| Formula | Symmetry | lab value | Theory | Mean atomic volume [Å³/atom] |
|---|---|---|---|---|
| AlB2-type HfB$_{2}$ | P6/mmm | volume 9.90 Å³/atom (diffraction) | MACE-MPA-0 (machine-learned potential) | 10 |